Calculated properties

At the r²SCAN level, MoHf3N4 (space group Pm-3m) (spin-unpolarized) shows a volume per atom of 11.2 Å3/atom.
At the r²SCAN level, CoTa2B2 (space group P4/mbm) (remark: the magnetic order is undecided) shows a site magnetic moment (max.) of 1.63 Bohr magnetons, a volume magnetization μ_0M of 0.00 T, an abs((N_↑ − N_↓)/(N_↑ + N_↓)) at E_F of 0.00 % and an energy change from FM to the most stable non-FM ordering of -1 meV per magnetic atom.
According to r²SCAN, Si2Se (space group Cmcm) has a high-frequency dielectric constant ε_∞ (r2SCAN) of 7.89.
At the r²SCAN level, a BiNaO2(010) slab (space group C2/c) shows a surface energy γ of 0.22 J/m2.
At the r2SCAN+rVV10 level, LiRbCl2 (space group Cmcm) shows a bulk elastic modulus of 22 GPa.
At the the RPA on formation and cohesion (on r2SCAN's orbitals) level, Al2GeO5 (space group Cmcm) shows a RPA atomization energy per atom of 5.61 eV per atom and a ΔE_f^RPA of -2.79 eV per atom.
At the r²SCAN level, Bi2NiZr6 (space group P-62m) shows a density of 8.53 g/cm3, an energy relative to competing phases of -55 meV per atom, an E_coh per atom of 5.26 eV per atom and an electronic density of states at the Fermi level N(E_F) of 0.72 per eV per atom.
At the r2SCAN+rVV10 level, Cu7S4 (space group Pnma) shows a calculated E_gap of 0.00 eV. Measurements on Cu1.75S (alloy, orthorhombic anilite, Pnma) find an optical gap of 2.02 eV (direct-gap extrapolation, thermally evaporated film, Tauc plot).
At the r2SCAN+rVV10 level, CdAlSbTe (space group R3m) shows a shear modulus of 22 GPa and a Young's modulus of 58 GPa.
At the r²SCAN level, Pd3Se8 (space group R-3) shows an upper d-band edge (occupied states) of -1.92 eV.
At the PBEsol+DMFT at 600 K with a fixed double counting level, GaCoMn (space group P-3m1) (double counting: fixed, bands: pbesol, kelvin: 600) shows a magnetic-ion contribution to the states at the poorer edge of the DMFT gap (0 if there is no gap or a wide band sets it) of 0.00 %.
At the r2SCAN+U level, CoBaO2 (space group P3121) shows a calculated E_gap of 1.91 eV.
According to r2SCAN+rVV10, rock-salt magnesium selenide (space group Fm-3m) has a calculated E_gap of 2.47 eV. When MgSe (zincblende, F-43m) is measured, the band gap is 4.0 eV.
At the r²SCAN level, Sn4Co8Y3 (space group P63mc) (remark: the magnetic order is undecided) shows a site magnetic moment (max.) of 1.98 Bohr magnetons, a volume magnetization μ_0M of 0.00 T and an abs((N_↑ − N_↓)/(N_↑ + N_↓)) at E_F of 0.00 %. Experiment gives Sn4Co8Y3 (P63mc) a saturation moment per atom of 0.1693 μB (polycrystal, 2 K, isothermal magnetisation).
According to r²SCAN, BeFe2Ti3 (space group P4/mmm) has a net magnetization of 0.00 μB/atom.
According to r²SCAN, Rh3Fe13 (space group P4/mmm) has a shear modulus of 85 GPa and a Young's modulus of 223 GPa.